r2SCAN predicts that cubic La-Y-Cu compound LaYCu2 (110) in Fm-3m, No. 225 (12.4 Å thin film) has an average nearest-neighbor distance of 2.923 Å, a slab thickness d between the centres of the outermost atoms of 10.58 Å and a shortest interatomic distance d_min of 2.870 Å. r2SCAN predicts that Sb substituting for Ge (site 9 of 11) in SnGe11 in P1 (1 in 33) has a DOS near EF (about ±0.4 eV) of 0.179 states/eV per atom. r²SCAN+D3(BJ)-ATM+SOC gives an As substitutional on Si (As_Si) (site 1 of 5) in tetragonal VMo4Si10 (vanadium molybdenum silicide) in I4/mmm, No. 139 (x_As = 5%) a DOS near EF (about ±0.4 eV) of 0.166 states/eV per atom. PBEsol predicts that a (001)-oriented surface of orthorhombic CaMgGe (calcium magnesium germanide) in Pnma, No. 62 (12.4 Å thin film) has an electron affinity (EA) of 2.60 eV. MACE-MPA-0 (machine-learned potential) gives orthorhombic Ag3SiTe4 in Pmn2_1, No. 31 a V/N of 31.8 Å³/atom. HSE06 predicts that monoclinic Al2Cs2P2S in C2/m, No. 12 has a theoretical maximum bandgap in the neighbourhood of the Fermi energy of 2.596 eV and a theoretical E_LUMO − E_HOMO of 2.596 eV. r2SCAN predicts that trigonal Sr-Pt-Sn compound Sr2PtSn6 (0001) in P-3m1, No. 164 (12.0 Å thin film) has a γ_surf of 0.68 J m⁻². PET-OMat-S (machine-learned potential) gives tetragonal V-Rh-Ni compound VRhNi2 in P4/mmm, No. 123 a B0 of 214 GPa. r2SCAN predicts that Ba6As4BiSb in P31m has a V/N of 39.2 Å³/atom. AM05 gives In substituting for Bi in Bi2O2Se in I4/mmm (25% In) a theoretical maximum bandgap in the neighbourhood of the Fermi energy of 1.093 eV and a theoretical E_LUMO − E_HOMO of 1.093 eV. HSE06 predicts that tetragonal AgAl2CuPtRhTi2 in I-4, No. 82 has a DOS near EF (about ±0.4 eV) of 0.416 states/eV per atom and a mixing energy relative to Ti2RhPtCu2Al2 and Ti2RhPtAg2Al2 in the P-4m2 structure of -0.255 meV per atom. r2SCAN predicts that a Nb substitutional on Si (Nb_Si) in monoclinic In2Si2O7 (indium disilicate) in C2/m, No. 12 (x_Nb = 25%) (remark: doubtful: the moment doesn't fit the electron count, so bands are partly filled on this k-mesh) has a total spin moment per cell of 0.835 μB and a maximum local spin moment of 0.376 μB. SCAN predicts that Ca3Nb2O8 in C2/m (remark: doubtful: it includes the strain energy of another functional's geometry) has a formation enthalpy of -3.09 eV/atom. r2SCAN gives a Ge substitutional on B (Ge_B) in tetragonal AlBLi2S4 in I-4, No. 82 (site fraction 1/8) a cell length a of 5.502 Å, a lattice constant c of 9.378 Å, an average distance from the dopant site to its 4 nearest neighbors of 2.358 Å and a volumetric strain based on volume per atom of 2.206 %. SevenNet-l3i5 (machine-learned potential) predicts that a neutral Co vacancy (V_Co) in trigonal Co2AlGe2 (cobalt aluminum germanide) in P-3m1, No. 164 (30-atom cell, chemical potentials of the pure elements) has an energy of formation of 0.53 eV. PBEsol predicts that a P substitutional on Se (P_Se) (site 4 of 6) in monoclinic Cu3GaAl2Se6 (copper gallium aluminum selenide) in C2, No. 5 (site fraction 1/12) has a ΔE_sub of 0.96 eV. HSE06 gives trigonal BaO6SbTa in P312, No. 149 a formation enthalpy of -2.53 eV/atom. MACE-MPA-0 (machine-learned potential) gives a neutral W-on-Nb antisite (site 1 of 5) in Nb14WZn in P4/mmm (32-atom cell, from the pure elements) an energy of formation of -0.15 eV. LDA gives a film, in (110) orientation, of Ti-W-Mn compound TiW2Mn (~9 Å thick) a net magnetization of 0.18 μ_B/atom. HISS predicts that a (010)-oriented surface of monoclinic PbSnS2 (lead tin sulfide) in C2/m, No. 12 (8.2 Å thin film) has an ionization potential of 5.29 eV. In the lab, SSeW (P3m1) shows an optical gap of 1.89 eV (film, 1 layer, 4 K, reflectance contrast and photoluminescence). HISS predicts that an atomically thin sheet of monoclinic SSeW in Pm, No. 6 (2 layers thick) has a theoretical Eg of 1.91 eV. r2SCAN predicts that an Ag substitutional on Rh (Ag_Rh) in monoclinic Y-Rh-Bi compound YRhBi2 in C2/m, No. 12 (site fraction 1/8) (remark: doubtful: the cells may differ in a second way, such as a distortion that only some of them made, so their differences needn't come from the stated change) has a ΔE_sub of 0.65 eV. HISS predicts that tetragonal AsFrNa2S4 (100) in I-42m, No. 121 (14.4 Å thin film) has an ionization potential of 6.65 eV. HSEsol gives hexagonal Mn-Cu-Ga compound MnCuGa (11-20) in P-6m2, No. 187 (4.1 Å thin film) a theoretical Eg of 0.00 eV.